DFT results

Q: What does HISS give for a (11-20) slab of BaCuBi (space group P-6m2) (thickness t = 4.6 Å)?
A: The E_vac − E_VBM is 3.38 eV.

Task: estimate the HSEsol result for a (11-20) slab of AlSiCN (space group P3m1) (thickness t = 10.8 Å).
Answer: E_vac − E_VBM 5.84 eV

Task: estimate the HSE06 result for a (101) slab of EuOBr (space group P4/nmm) (thickness t = 10.6 Å).
Answer: E_vac − E_VBM 4.98 eV

Q: What does r2SCAN give for a (11-20) slab of RbCaCl3 (space group R3c) (thickness t = 3.8 Å)?
A: The E_vac − E_VBM is 7.04 eV.

Q: What does PBEsol give for the (010) surface of Sr2ZrSnO6 (space group P21/c) (8.7 Å film)?
A: The E_vac − E_VBM is 5.96 eV.

Task: estimate the HSE06 result for an ultrathin sheet of CdCl2.
Answer: E_vac − E_VBM 8.90 eV

Q: What does HSE06 give for the (11-20) surface of BaSrCl4 (space group R-3m) (7.5 Å film)?
A: The E_vac − E_VBM is 6.85 eV.

Task: estimate the r2SCAN result for a (010) slab of Pb4SSeTe2 (space group C2/m) (thickness t = 8.8 Å).
Answer: E_vac − E_VBM 4.88 eV

Experimentally, SnS (Pnma) has an ionisation energy of 4.71 eV (single crystal, (100) face, XPS valence band edge and secondary electron cutoff).
Task: estimate the r2SCAN result for a (100) slab of SnS (space group I4/m) (thickness t = 11.1 Å).
Answer: E_vac − E_VBM 5.37 eV

Q: What does BEEF-vdW give for a (11-20) slab of Ba2AuO2I (space group R-3m) (thickness t = 6.5 Å)?
A: The E_vac − E_VBM is 4.11 eV.

Q: What does HSE06 give for a (10-10) slab of SrCa2O3 (space group P-3m1) (thickness t = 12.0 Å)?
A: The E_vac − E_VBM is 3.46 eV.

Task: estimate the r²SCAN+D3(BJ)-ATM result for a (110) slab of Na5H4F (space group C2/m) (thickness t = 9.5 Å).
Answer: E_vac − E_VBM 4.32 eV

Q: What does r²SCAN+rVV10 give for an ultrathin sheet of In2ZrI6 (space group R-3) (1 monolayer)?
A: The E_vac − E_VBM is 5.69 eV.

Task: estimate the LDA result for As substituting for Se (site 3 of 3) in a sheet of In4Se3S (1 in 12) (remark: doubtful).
Answer: E_vac − E_VBM 5.83 eV

Q: What does r²SCAN+D3(BJ)-ATM give for an ultrathin sheet of GeSbTe3 (space group R-3) (1 monolayer)?
A: The E_vac − E_VBM is 5.07 eV.

Task: estimate the r2SCAN result for the (11-20) surface of ZnReF6 (space group R-3) (5.2 Å film).
Answer: E_vac − E_VBM 6.29 eV